Ba2SnAs2 (Cmc21, No. 36) was studied in MACE-MPA-0 (machine-learned potential), where its volume equals 33.9 Å³/atom.

Measurements on unstrained ZnO (P63mc) find a volume of 11.90 Å³/atom (293 K, diffraction). Within WC, B3 ZnO (-4.5% (110) biaxial strain) is found to have a volume of 11.2 Å³/atom.

In experiments on BaTiO3 (P4mm), the electron mass is 6.5 m_e (n-type). rhombohedral BaTiO3 (R3m) (+2.4% biaxial strain in the (0001) plane) was studied in GLLB-SC, where its mean electron effective mass equals 2.48 m_e.

Within PBEsol, CoRuCu (P3m1) is found to have a volume of 11.9 Å³/atom.

HfZrO4 (I41/a, No. 88) (+1% uniaxial deformation along [001]) was studied in PBE, where its volume equals 11.5 Å³/atom.

As measured, HfO2 (phase not stated) has a band gap of 6.0 eV (gate oxide). HfO2 (Pca21) (+1.6% uniaxial strain along [010]) was studied in PBE, where its computed band gap equals 4.42 eV.

Zn2SeTe (P3m1, No. 156) (+1% uniaxial deformation along [0001]) was studied in LDA, where its energy relative to the unstrained cell equals 0.798 meV/atom and its uniaxial stress, positive in tension equals 1.032 GPa.

Within PBE+U, Sr3NbV2O9 (P1, No. 1) is found to have a volume of 13.1 Å³/atom.

Sr2HfSnO6 (P4/mcc, No. 124) was studied in r2SCAN, where its mean electron effective mass equals 0.45 m_e.

Within PBE, Ge3Si5 (P3m1) (-1% biaxial strain in the (0001) plane) is found to have a strain normal to the (0001) plane of 0.308 %.

Within GFN1-xTB (tight binding), Ge2SiC (P-6m2, No. 187) is found to have a volume of 23.9 Å³/atom.

Within PBE, perovskite GdScO3 is found to have a computed band gap of 3.18 eV.

Within LDA, CuBiNF (P3m1, No. 156) (remark: doubtful: it includes the strain energy of another functional's geometry) is found to have a formation energy of -0.31 eV/atom.

AgBaLaTeO6 (F-43m, No. 216) was studied in PBE+D3(BJ) (remark: doubtful), where its hole mass (harmonic mean over directions) equals 0.752 m_e.

Within MACE-MPA-0 (machine-learned potential), SrInSn (P63/mmc, No. 194) (remark: without LO-TO splitting) is found to have a highest zone-center phonon frequency of 153 cm-1.

GeSiO4 (P321) (-2.4% biaxial strain in the (0001) plane, other dimensions held) was studied in r2SCAN, where its hole mass (harmonic mean over directions) equals 2.118 m_e, its energy relative to the unstrained cell equals 5.905 meV/atom and its mean in-plane stress, positive in tension equals -2.057 GPa.

PbInNH2 (P-6m2) was studied in rev-vdW-DF2, where its density equals 5.987 g/cm³, its mean distance to the nearest neighbour equals 2.239 Å, its lattice constant a equals 3.544 Å, its lattice constant c equals 8.618 Å and its mean distance from the Pb site to its 6 nearest neighbours equals 2.367 Å.

NbMoN2 (P63/mmc, No. 194) was studied in MACE-MPA-0 (machine-learned potential), where its formation energy equals -0.70 eV/atom.

CdZnGa4O8 (F-43m, No. 216) (-1.2% (110) biaxial strain) was studied in PBEsol, where its mean electron effective mass equals 0.22 m_e.

Within PBE0, Ga2AlAs3 (P3m1, No. 156) ((0001) biaxial strain, ε_∥ = +3%, ε_⊥ = 0) is found to have a computed band gap of 1.52 eV.

NbAs2 (I4/mmm, No. 139) (cell parameters taken from NbSi2) was studied in RPBE, where its density of states within about 0.2 eV of the Fermi level equals 0.404 states/eV per atom and its mean Fermi velocity equals 8.537 10⁵ m/s.

Within GLLB-SC, W2Mo2S3Se5 (P3m1, No. 156) ((0001) biaxial strain, ε_∥ = -3%, ε_⊥ = 0) is found to have a mean electron effective mass of 0.46 m_e.

Ba4ZrO6 (R-3c, No. 167) was studied in HSEsol, where its computed smallest direct gap equals 4.541 eV.

Measurements on NaMnAs (P4/nmm) find a volume of 20.87 Å³/atom (diffraction). NaMnAs (P4/nmm, No. 129) was studied in PET-OMat-S (machine-learned potential), where its volume equals 18.6 Å³/atom.

Within optB88-vdW, BaSrTi2O6 (Fm-3m) (+3.38% shear strain between [001] and [110]) is found to have a mean electron effective mass of 0.57 m_e.

W4S5Se3 (Cm) (Cm order with 50% unlike pairs) was studied in GLLB-SC, where its computed smallest direct gap equals 1.828 eV.

Ag3Zn3Ge2 (Pmm2, No. 25) (+0.8% (001) biaxial strain) was studied in PBE+D3, where its density of states within about 0.2 eV of the Fermi level equals 0.336 states/eV per atom.

Within PBE, Fe5CoPtNi (P4/mmm, No. 123) (-0.8% uniaxial deformation along [010]) is found to have a net magnetic moment of 1.92 μB/atom.

KSbHf2O6 (I-42m, No. 121) was studied in PBE0@PBE, where its computed band gap equals 3.65 eV.

Experimentally, ZrSiO4 (zircon, I41/amd) has a formation enthalpy of -2033.4 kJ/mol, or -3.5125 eV/atom (298 K). Within r2SCAN, ZrSiO4 (Cmmm, No. 65) is found to have a formation energy of -3.07 eV/atom.

GaBP2 (P-4m2, No. 115) was studied in PBE, where its hole mass (harmonic mean over directions) equals 0.245 m_e, its shear modulus (Hill average) equals 82.02 GPa, its Young's modulus (Hill average) equals 196.6 GPa, its elastic constant C11 equals 222.1 GPa and its elastic constant C12 equals 30.35 GPa.

Within SevenNet-l3i5 (machine-learned potential), half-Heusler VNiAs is found to have a bulk modulus of 117 GPa.